First-principles data

MACE-MPA-0 (machine-learned potential) predicts that WTa (Cmmm) has a V/N of 17 Å3/atom.

SevenNet-l3i5+D3(BJ) (machine-learned potential) predicts that AgBiSCl$_2$ (Cmcm) has a V/N of 24 Å3/atom. Experiment gives it a volume of 24.02 Å³/atom (diffraction).

MACE-MPA-0 (machine-learned potential) predicts that Si$_5$GeSb$_8$ (Pm) (ε_[100] = +3%, uniaxial) has a V/N of 33 Å3/atom.

GGA-PBEsol gives Pt (Fm$\bar{3}$m) (P = 6 GPa) a V/N of 15 Å3/atom. As measured, Pt (Fm-3m) at ambient pressure has a volume of 15.09 Å³/atom (diffraction).

r²SCAN gives rock-salt SnTe (Fm-3m) a V/N of 32 Å3/atom. In experiments on SnTe (Fm-3m), the volume is 31.55 Å³/atom (diffraction).

GGA-PBEsol predicts that YLuTa$_2$O$_8$ (P2) has a V/N of 12 Å3/atom.

SevenNet-l3i5 (machine-learned potential) predicts that Fe$_2$PtPd$_3$Ni$_2$ (Pmm2) ((001) plane strained biaxially by -0.8%) has a V/N of 14 Å3/atom.

GGA-PBEsol gives Cs2CoSe2 (Ibam) (+1.6% biaxial strain in the (100) plane) (remark: not the ground state) a V/N of 34 Å3/atom.

TPSS gives W2MoS9 (Cmmm) (at 2 GPa) a V/N of 27 Å3/atom.

DFT-LDA predicts that spinel ZnGa$_2$O$_4$ (Fd$\bar{3}$m) (ε_[111] = +3.6%, uniaxial) has a V/N of 10 Å3/atom.

optB88-vdW gives Ta$_2$Nb$_2$AsP$_3$ (Cm) ((010) plane strained biaxially by +1.2%) a V/N of 17 Å3/atom.

PET-OMAD-S (machine-learned potential) predicts that W2Ta3 (Fmmm) (-2% uniaxial strain along [100]) has a V/N of 17 Å3/atom.

GGA-PBEsol gives CuBiTe$_2$ (R3m) a V/N of 32 Å3/atom.

GGA-PBE predicts that Cs$_2$TiCl$_3$Br$_3$ (R3m) has a V/N of 32 Å3/atom.

GGA-PBE predicts that SnSiGe$_2$ (P$\bar{4}$m2) has a V/N of 26 Å3/atom.

PET-MAD-S 1.6 (machine-learned potential) gives Nb$_4$CP$_3$ (P3m1) a V/N of 15 Å3/atom.